Calculated properties

Q: What does HSE06 hybrid DFT give for Te_Se (site 1 of 2) in ordered AgBS0.5Se1.5 (C2, #5) (1/12 substitution)?
A: The computed width of the largest electronic gap close to E_F is 2.445 eV and the computed HOMO-LUMO energy gap ΔE_HL is 2.445 eV.

Task: estimate the DD-PBE0 result for La_Sc in ScSb3S6 (P2_1/m, #11) (1/4 substitution).
Answer: computed width of the largest electronic gap close to E_F 1.331 eV and computed HOMO-LUMO energy gap ΔE_HL 1.331 eV

Q: What does HSE06+D3(BJ) give for a neutral S vacancy (next to 1 Sn and 2 Zr) in Zr2Sn3S3Se7 (Cm) (30-atom cell)?
A: The computed width of the largest electronic gap close to E_F is 0.282 eV and the computed HOMO-LUMO energy gap ΔE_HL is 0.000 eV.

Q: What does DFT (PBEsol) give for Br_S in Cu3VS3Se (R3m, #160) (1/12 substitution) (remark: doubtful)?
A: The computed width of the largest electronic gap close to E_F is 0.721 eV.

Task: estimate the HSE06 hybrid DFT result for Al12GeP7As2Sb2 (P1, #1) (near configuration) (remark: doubtful).
Answer: computed width of the largest electronic gap close to E_F 0.585 eV

Task: estimate the CAM-B3LYP result for the Rb-Na-Bi compound RbNa2Bi (Pmmn, #59).
Answer: computed width of the largest electronic gap close to E_F 2.449 eV and computed HOMO-LUMO energy gap ΔE_HL 2.449 eV

Task: estimate the DD-r²SCANH result for Hf_W in scheelite SrWO4 (I4_1/a, #88) (Hf doping level: 25%) (remark: doubtful: the cells may differ in a second way, such as a distortion that only some of them made, so their differences needn't come from the stated change).
Answer: computed width of the largest electronic gap close to E_F 3.718 eV, computed HOMO-LUMO energy gap ΔE_HL 3.718 eV and largest single-site spin moment (m_max) 0.851 μB

Q: What does HSE06 hybrid DFT give for ordered Ga0.75Al0.25As0.5Sb0.5 (Amm2, #38)?
A: The computed width of the largest electronic gap close to E_F is 0.754 eV and the computed HOMO-LUMO energy gap ΔE_HL is 0.754 eV.

Q: What does DFT (PBEsol) give for Se_O (5-fold site) in 6H-Ba3SrTa2O9 (1/18 substitution)?
A: The computed width of the largest electronic gap close to E_F is 2.152 eV and the computed HOMO-LUMO energy gap ΔE_HL is 2.152 eV.

Q: What does HSE06 hybrid DFT give for monoclinic Ga2O3?
A: The computed width of the largest electronic gap close to E_F is 4.201 eV and the computed HOMO-LUMO energy gap ΔE_HL is 4.201 eV.
Experiment gives Ga2O3 (C2/m) a band gap of 4.9 eV (direct).

Task: estimate the MN15 result for ordered W0.5Mo0.5Se1.5Te0.5 (P-3m1, #164).
Answer: computed width of the largest electronic gap close to E_F 2.604 eV and computed HOMO-LUMO energy gap ΔE_HL 2.604 eV

Task: estimate the rev-vdW-DF2 result for the tin platinum sulfide Sn2PtS6 (C2/m, #12).
Answer: computed width of the largest electronic gap close to E_F 0.993 eV and computed HOMO-LUMO energy gap ΔE_HL 0.993 eV

Q: What does r²SCAN+D3(BJ) give for Ru_Si in InSiTe3 (P-31m, #162) (1/6 substitution)?
A: The computed width of the largest electronic gap close to E_F is 0.322 eV and the computed HOMO-LUMO energy gap ΔE_HL is 0.322 eV.

Q: What does HSE06 hybrid DFT give for a neutral H interstitial in Ca2AsH (Cmcm) (32-atom cell)?
A: The computed width of the largest electronic gap close to E_F is 2.025 eV and the computed HOMO-LUMO energy gap ΔE_HL is 0.000 eV.

Q: What does rVV10 give for P_S (site 2 of 3) in ordered GeS1.5Se0.5 (Cm, #8) (P doping level: 8.33%)?
A: The computed width of the largest electronic gap close to E_F is 0.487 eV and the computed HOMO-LUMO energy gap ΔE_HL is 0.487 eV.

Task: estimate the LMBJ result for KBPO4F (Cc).
Answer: computed width of the largest electronic gap close to E_F 10.44 eV and computed HOMO-LUMO energy gap ΔE_HL 10.44 eV

Q: What does r²SCAN+D4 give for Sr_Rb in rubidium telluride RbTe (Pbam, #55) (1/16 substitution) (remark: doubtful: the cells may be in different spin or electronic states, so their differences needn't come from the stated change)?
A: The computed width of the largest electronic gap close to E_F is 0.789 eV.

Task: estimate the DD-RSH-CAM result for ZrVO4F (C2/m, #12).
Answer: computed width of the largest electronic gap close to E_F 5.721 eV and computed HOMO-LUMO energy gap ΔE_HL 5.721 eV

Q: What does HSE06 hybrid DFT give for ordered ZnSn0.5Ge0.5P2 (I-4, #82)?
A: The computed width of the largest electronic gap close to E_F is 1.944 eV and the computed HOMO-LUMO energy gap ΔE_HL is 1.944 eV.

Task: estimate the HSE06+SOC result for orthorhombic MgSiN2.
Answer: computed width of the largest electronic gap close to E_F 5.555 eV and computed HOMO-LUMO energy gap ΔE_HL 5.555 eV
Measurements on MgSiN2 (Pna21) find a band gap of 5.6 eV (X-ray emission and absorption).

Q: What does HSE06 hybrid DFT give for S_N in zinc hafnium nitride ZnHfN2 (I-42d, #122) (1/16 substitution)?
A: The computed width of the largest electronic gap close to E_F is 2.821 eV and the computed HOMO-LUMO energy gap ΔE_HL is 0.000 eV.

Task: estimate the HSE12s result for Rb5SrK2Zn4Ge4 (P1) (close pair).
Answer: computed width of the largest electronic gap close to E_F 0.354 eV and largest single-site spin moment (m_max) 0.041 μB

Task: estimate the CAM-B3LYP result for the lithium magnesium ruthenium oxide Li2MgRuO4 (P2/m, #10) (remark: doubtful).
Answer: computed width of the largest electronic gap close to E_F 5.310 eV

Task: estimate the mBEEF result for hexagonal LaH3O3.
Answer: computed width of the largest electronic gap close to E_F 4.470 eV and computed HOMO-LUMO energy gap ΔE_HL 4.470 eV

Task: estimate the optB88-vdW result for neutral V_Cs in vacancy-ordered double perovskite Cs2ZrCl6 (supercell size: 36 atoms) (remark: doubtful: the moment doesn't fit the electron count, so bands are partly filled on this k-mesh).
Answer: computed width of the largest electronic gap close to E_F 3.550 eV and computed HOMO-LUMO energy gap ΔE_HL 0.000 eV
Experimentally, Cs2ZrCl6 (Fm-3m) has an optical gap of 4.77 eV (nanostructure, UV-visible absorption onset).

Q: What does DD-RSH-CAM+SOC give for neutral Ge_Se (3-fold site) in Ge7SSe2Te4 (Cm, #8) (supercell size: 42 atoms)?
A: The computed width of the largest electronic gap close to E_F is 0.323 eV.

Q: What does PBEsol0 give for ReO2F3 (P2_1/c, #14)?
A: The computed width of the largest electronic gap close to E_F is 6.043 eV and the computed HOMO-LUMO energy gap ΔE_HL is 6.043 eV.

Task: estimate the rVV10 result for Pt_Hf (site 2 of 3) in ordered Hf0.75Zr0.25S1.75Se0.25 (Pm, #6) (1/6 substitution).
Answer: computed width of the largest electronic gap close to E_F 0.536 eV and computed HOMO-LUMO energy gap ΔE_HL 0.536 eV

Q: What does HSE06 hybrid DFT give for neutral He_i in lithium vanadium fluoride LiVF6 (C2/m, #12) (supercell size: 32 atoms)?
A: The computed width of the largest electronic gap close to E_F is 4.886 eV and the computed HOMO-LUMO energy gap ΔE_HL is 4.886 eV.

Q: What does DFT-LDA give for ordered PbS0.375Se0.125Te0.5 (R-3m, #166)?
A: The computed width of the largest electronic gap close to E_F is 0.543 eV and the computed HOMO-LUMO energy gap ΔE_HL is 0.543 eV.

Task: estimate the LC-ωPBE result for CuAlSe2 (P42/m).
Answer: computed width of the largest electronic gap close to E_F 8.774 eV and computed HOMO-LUMO energy gap ΔE_HL 8.774 eV
As measured, CuAlSe2 (chalcopyrite, I-42d) has a band gap of 2.67 eV (298 K).

Q: What does DFT (PBEsol) give for a neutral Br vacancy (3-fold site) in Cs2ThBr5I (I4mm) (36-atom cell)?
A: The computed width of the largest electronic gap close to E_F is 3.152 eV and the computed HOMO-LUMO energy gap ΔE_HL is 0.409 eV.